DFT results

* CdVSc [I4mm]: PBE theoretical E_gap 0.00 eV
* L12 Pd3Fe [Pm-3m]: r2SCAN volume 14.4 Å^3/atom
* CdIn2S4 [C2]: PBEsol theoretical E_gap 1.44 eV; vs observed: CdIn2S4 (Fd-3m): band gap = 2.35 eV (single crystal, room-temperature optical absorption)
* Hg₃CdSTe₃ [Pmm2]: PET-OMAD-S (machine-learned potential) (remark: without LO-TO splitting) highest-frequency Γ mode without LO–TO splitting 233 cm^-1
* LiAsP₃O₁₀H [C2]: revPBE hole eff. mass (directional harmonic avg.) 1.244 m_0
* AlN: PBEsol ΘD (elastic) 914.5 K; vs observed: Debye temperature = 1150 K (wurtzite)
* KLiNb2O6 [C2], +2.4% biaxial strain in the (001) plane, other dimensions held: PBEsol strain energy Es 10.20 meV per atom, half-trace of the in-plane stress tensor (compression negative) 5.042 GPa
* SnGe5N8 [R-3m], -2.4% biaxial strain in the (11-20) plane: r2SCAN effective mass of electrons 0.28 m_0
* TiZrPb₂O₆ [P4mm]: MACE-MPA-0 (machine-learned potential) volume 14.7 Å^3/atom
* TiCoCuAl [P4mm]: PET-OMat-S (machine-learned potential) (remark: without LO-TO splitting) highest-frequency Γ mode without LO–TO splitting 309 cm^-1
* B1 ZrN: r2SCAN density of states within about 0.2 eV of the Fermi energy 0.324 states/eV per atom, average vF 10.46 10⁵ m/s
* Pt2GeSi [Pmc21]: PBE (remark: doubtful: it includes the strain energy of another functional's geometry) ΔHf -0.53 eV/atom
* TiO₂ [C2/c]: HSE06 theoretical E_gap 5.23 eV; vs observed: TiO2 (anatase, I41/amd): band gap = 3.2 eV
* MgZnO2 [P3m1], +2.4% biaxial strain in the (0001) plane: PET-OMat-S+D3(BJ) (machine-learned potential) strain energy Es 7.110 meV per atom, half-trace of the in-plane stress tensor (compression negative) 3.739 GPa
* ZnCuO₂ [R3̄m], at p = 12 GPa: PBE (remark: doubtful: it includes the strain energy of another functional's geometry) enthalpy relative to the Cm phase -101.2 meV per atom
* VNbN₂ [P6̄m2]: PBEsol average vF 2.389 10⁵ m/s